DFT results

Task: estimate the r²SCAN result for Sc2Ir (#227).
Answer: average volume per atom 19.2 Å³ per atom

Q: What does r2SCAN+rVV10 give for CsLuCdTe3 (#63)?
A: The mass per unit volume is 6.13 g/cm³, the decomposition energy ΔEd (compound minus competing phases) is -14 meV atom⁻¹ and the cohesive energy per atom is 3.59 eV/atom.
In experiments on CsLuCdTe3 (Cmcm), the density is 6.106 g/cm³ (orthorhombic, X-ray density).

Q: What does HSE give for α-Al2O3 (#167)?
A: The average volume per atom is 8.5 Å³ per atom.
Measurements on it find a volume of 8.47 Å³/atom (diffraction).

Task: estimate the r²SCAN result for a (11-23) slab of Ti5TaOs4 (#166).
Answer: work function Φ 4.03 eV

Task: estimate the r²SCAN result for CuZn2AlS4 (I-4).
Answer: average volume per atom 18.9 Å³ per atom

Task: estimate the HSE result for Sr3Fe2O5 (Immm).
Answer: calculated bandgap energy 2.07 eV

Q: What does r²SCAN give for Gd2Ti2O7 (Fd-3m)?
A: The bulk elastic modulus is 202 GPa.
As measured, it has a bulk modulus of 176 GPa (high-pressure X-ray diffraction).

Task: estimate the r²SCAN result for Ta3Co3C (#227).
Answer: site magnetic moment (max.) 1.72 Bohr magnetons, magnetization 0.55 T, absolute DOS spin polarization at EF 0.00 % and magnetic energy difference ΔE = E_other − EFM (lowest-energy other order) 24 meV per magnetic atom